Al$_{3}$AsP$_{2}$ in P3m1 / PBEsol+D3(BJ) / V/N: 20.8 Å3/atom
cubic BaTiO$_{3}$ / GGA-PBE / V/N: 13.1 Å3/atom [expt.: volume 13.14 Å³/atom (298 K, diffraction)]
Ge3SiO8 in R-3 / rigid-ion Morse (force field) / V/N: 8.7 Å3/atom
Pt$_{6}$GeSi$_{2}$ in P$\bar{6}$2m / GGA-PBEsol / V/N: 14.7 Å3/atom
ordered Hf$_{0.25}$Ti$_{0.75}$O$_{2}$ in C2/m, under uniaxial strain of +0.8% in the [001] direction / GGA-PBE / V/N: 11.2 Å3/atom
Al$_{2}$B$_{2}$N$_{3}$Sb in Pmm2 / PBE+D3(BJ) / V/N: 13.6 Å3/atom
Al5C3N in P63/mmc, +1% uniaxial strain along [0001] / GGA-PBEsol / V/N: 11.2 Å3/atom [expt.: unstrained Al5C3N (P63mc): volume 11.22 Å³/atom (diffraction)]
In$_{3}$GaSe$_{3}$S in P3m1, +1% (0001) biaxial strain / PBE+D3(BJ) / V/N: 27.8 Å3/atom
Sn$_{4}$Ge$_{3}$Si$_{5}$ in Cm / GFN1-xTB (tight binding) / V/N: 26.9 Å3/atom
Ta$_{2}$Nb$_{2}$AsP$_{3}$ in C2, under uniaxial strain of -2% in the [100] direction / GGA-PBE / V/N: 16.2 Å3/atom
ordered Hf$_{0.6}$Ti$_{0.4}$N in R$\bar{3}$m, under uniaxial strain of -0.5% in the [11$\bar{2}$0] direction / GGA-PBE / V/N: 10.9 Å3/atom
RbKLa$_{2}$S$_{4}$ in C2/m / GGA-PBE / V/N: 30.3 Å3/atom
monoclinic ZrO$_{2}$, +1.5% (001) biaxial strain / PET-OMAD-S (machine-learned potential) / V/N: 11.8 Å3/atom [expt.: unstrained ZrO2 (P21/c): volume 11.72 Å³/atom (diffraction)]
WSSe in P3m1 / PET-OMat-S+D3(BJ) (machine-learned potential) / V/N: 18.7 Å3/atom
ZnO in P6$_{3}$/mmc / PBE+D3(BJ) / V/N: 14.3 Å3/atom [expt.: ZnO (P63mc): volume 11.90 Å³/atom (298 K, diffraction)]
Ag$_{3}$Pt in Pm$\bar{3}$m / GGA-PBE / V/N: 17.1 Å3/atom
ordered Ge$_{0.7}$Si$_{0.3}$ in R3m, +1% (11$\bar{2}$0) biaxial strain / GFN1-xTB (tight binding) / V/N: 23.9 Å3/atom
ZrSi in Cmcm / GGA-PBEsol / V/N: 20.1 Å3/atom [expt.: volume 17.49 Å³/atom (diffraction)]
chalcopyrite CuAlSe$_{2}$, -1.5% (001) biaxial strain / GGA-PBEsol / V/N: 21.1 Å3/atom [expt.: unstrained CuAlSe2 (I-42d): volume 21.54 Å³/atom (diffraction)]
ordered InTe$_{0.5}$S$_{0.5}$ in Ama2 / CHGNet 0.3.0 (machine-learned potential) / V/N: 33.6 Å3/atom
CaMgAsBr in Pmm2 / SevenNet-0 (machine-learned potential) / V/N: 32.9 Å3/atom
NaPF$_{4}$ in R$\bar{3}$m / r²SCAN / V/N: 11.8 Å3/atom
ordered Hg$_{0.8}$Zn$_{0.2}$Te in I$\bar{4}$m2 / GGA-PBE / V/N: 35.4 Å3/atom
MgRuSn4 in I4/mcm, +1.2% biaxial strain in the (001) plane / PET-OMat-S (machine-learned potential) / V/N: 22.7 Å3/atom [expt.: unstrained MgRuSn4 (I4/mcm): volume 21.21 Å³/atom (diffraction)]